Calculated properties

Calculations on a randomly mixed alloy of Gd2Si0.75Ge0.25O5 (P21/c) with r2SCAN yield a V/N of 13.1 Å³ per atom.
Calculations on Ba2Ni2Ga (R-3m) with r²SCAN+rVV10 yield a V/N of 28.0 Å³ per atom.
With r2SCAN, we obtain for TiNbO4 (Cm) a V/N of 11.2 Å³ per atom.
With r2SCAN, we obtain for Ba4InIr3O12 (C2/m) a V/N of 14.3 Å³ per atom.
With r2SCAN, we obtain for a randomly mixed alloy of In2O2.812Se0.188 (Ia-3) a V/N of 13.8 Å³ per atom.
With r2SCAN, we obtain for a randomly mixed alloy of InGaN (In content 75%) (P63mc) a V/N of 14.4 Å³ per atom.
Calculations on Ba2N (dibarium nitride) (P-3m1) with r²SCAN+rVV10 yield a V/N of 34.6 Å³ per atom. Experiment gives Ba2N (R-3m) a volume of 35.03 Å³/atom (293 K, diffraction).
Calculations on a random alloy of Y3.75Sc1.25Ge3 (P63/mcm) with r2SCAN yield a V/N of 23.9 Å³ per atom.
With r²SCAN+rVV10, we obtain for a randomly mixed alloy of Cu2CdSnTe1.5S2.5 (I-42m) a V/N of 23.9 Å³ per atom.
Calculations on Ba4MnGa2S6F4 (Cmce) with r2SCAN yield a V/N of 21.8 Å³ per atom. Experimentally, it has a volume of 21.83 Å³/atom (293 K, diffraction).
Calculations on C40 tantalum digermanide with r2SCAN yield a V/N of 16.0 Å³ per atom. In the lab, TaGe2 (P6222) shows a volume of 15.79 Å³/atom (diffraction).
With r²SCAN+rVV10, we obtain for Cs3OF (P21/m) a V/N of 29.7 Å³ per atom.
Calculations on TiTa3C4 (Pm-3m) with r2SCAN yield a V/N of 10.9 Å³ per atom.
With r2SCAN, we obtain for a random alloy of Ta1.5Nb1.5Sn (Pm-3n) a V/N of 18.6 Å³ per atom.
Calculations on Ta2S3 (P6322) with r2SCAN yield a V/N of 18.2 Å³ per atom.
Calculations on a randomly mixed alloy of ZrGe0.75Si0.25O4 (I41/a) with r2SCAN yield a V/N of 10.3 Å³ per atom.
Calculations on a randomly mixed alloy of B0.969Mo0.031P (F-43m) with r2SCAN yield a V/N of 11.9 Å³ per atom.
Calculations on HfTeS4 (C2/m) with r²SCAN+rVV10 yield a V/N of 23.6 Å³ per atom.
Calculations on a randomly mixed alloy of Pt0.857Ti0.143Se2 (P-3m1) with r²SCAN+rVV10 yield a V/N of 21.9 Å³ per atom.
Calculations on high cristobalite (silicon dioxide) with r2SCAN yield a V/N of 16.9 Å³ per atom. As measured, it has a volume of 15.04 Å³/atom (diffraction).
Calculations on a randomly mixed alloy of Sc0.25Y0.75B12 (Fm-3m) with r2SCAN yield a V/N of 8.0 Å³ per atom.
Calculations on Sr3Ge2N2 (P21/m) with r2SCAN yield a V/N of 22.3 Å³ per atom. In experiments on Sr3Ge2N2 (P21/m), the volume is 22.34 Å³/atom (diffraction).
With r2SCAN, we obtain for a randomly mixed alloy of ScGe0.733Ga0.267 (Cmcm) a V/N of 19.3 Å³ per atom.
Calculations on pyroxmangite (MnSiO3) (P-1) with r²SCAN+U yield a V/N of 11.6 Å³ per atom. When it is measured, the volume is 11.60 Å³/atom (diffraction).